Calculated properties

Task: estimate the PBE result for Sr2NF (R-3m).
Answer: shear modulus (Hill average) 32.46 GPa, Young's modulus (Hill average) 81.20 GPa, elastic constant C11 118.3 GPa, elastic constant C12 32.27 GPa and elastic constant C13 27.65 GPa

Task: estimate the PBE result for K2NaWF6 (Fm-3m).
Answer: volume 16.2 Å³ per atom

Q: What does r²SCAN give for Sr2NiWO6 (Fm-3m) (in the Ba2NiWO6 lattice) (remark: doubtful)?
A: The hole mass (harmonic mean over directions) is 0.710 m_e.

Task: estimate the SevenNet-l3i5 (machine-learned potential) result for Sr2HfRuO6 (I4/m) (remark: without LO-TO splitting).
Answer: top optical phonon 784 cm⁻¹

Task: estimate the PBEsol result for IrRhPt6 (P-6m2).
Answer: volume 14.8 Å³ per atom

Q: What does PBEsol give for YAlN2 (P4/mmm)?
A: The elastic constant C13 is 101.8 GPa, the elastic constant C33 is 364.4 GPa and the elastic constant C44 is 147.4 GPa.

Task: estimate the PBE+D3(BJ) result for AlN (P63/mmc) (relaxed from the NiAs structure type).
Answer: theoretical smallest direct gap 4.847 eV
Experimentally, AlN (F-43m) has a smallest direct gap of 5.93 eV (film, spectroscopic ellipsometry).

Q: What does r²SCAN give for an ultrathin sheet of InTe?
A: The ionization potential is 5.66 eV.